According to WC, tetragonal magnesium zinc selenide (MgZnSe₂) in P-4m2, No. 115 (under biaxial strain of +1.5% in the (001) plane) has a volume of 25.2 Å³ per atom.

According to DFT-LDA, tetragonal Al₂Y intermetallic in I4/mmm, No. 139 has a formation energy of -0.29 eV per atom. In the lab, Al2Y (Fd-3m) shows a formation enthalpy of -151 kJ/mol (298 K).

At the optB88-vdW level, monoclinic InAlGa₂N₂As₂ in Pm, No. 6 (remark: doubtful: it includes the strain energy of another functional's geometry) shows a formation energy of -0.38 eV per atom.

At the DFT (PBEsol) level, tetragonal WRh₂Al intermetallic in P4/mmm, No. 123 shows a lowest optical phonon at the zone centre (negative if imaginary) of 144.2 cm⁻¹, a resistivity from phonons at 300 K (in the basal plane) of 8.848 μΩ cm, a resistivity from phonons at 300 K (along c) of 5.856 μΩ cm, an electron-phonon coupling constant λ of 0.193 and an electrons' mean free path at 300 K of 23.29 nm.

At the r2SCAN meta-GGA level, Mg5Se2Te3 in I-4m2 (+0.8% uniaxial strain along [001]) shows a volume of 30.6 Å³ per atom.

At the rVV10 level, orthorhombic WO₂Cl₂ in Pmc2₁, No. 26 (under biaxial strain of -3% in the (100) plane) shows a calculated band gap of 1.44 eV. Experimentally, unstrained WO2Cl2 (Cc) has a band gap of 2.8 eV (UV-vis diffuse reflectance).

At the WC level, L12 Pt₃Cr in Pm-3m, No. 221 (remark: doubtful) shows a mean Fermi velocity of 2.901 10⁵ m/s.

At the DFT (PBEsol) level, orthorhombic cesium magnesium copper selenide (CsMgCuSe₂) in Cmme, No. 67 shows a static dielectric constant of 9.5.

According to r²SCAN+SOC, trigonal silver lanthanum arsenide (Ag₂LaAs₂) in P-3m1, No. 164 has a volume of 23.3 Å³ per atom.

According to vdW-DF-cx, monoclinic N in C2/c, No. 15 (ε_[001] = +1%, uniaxial) has a calculated band gap of 7.27 eV. As measured, N2 (Pa-3) has an optical gap of 8.5 eV (film, 6 K, VUV absorption).

According to rev-vdW-DF2, tetragonal SrIn₄ intermetallic in I4/mmm, No. 139 has a density of states within about 0.2 eV of the Fermi level of 0.249 states/eV per atom.

At the HSE06 hybrid DFT level, rhombohedral Ge₃Si₁₁ in R3m, No. 160 (ε_[1-100] = +0.8%, uniaxial) (remark: without LO-TO splitting) shows a highest zone-center phonon frequency of 510 cm⁻¹.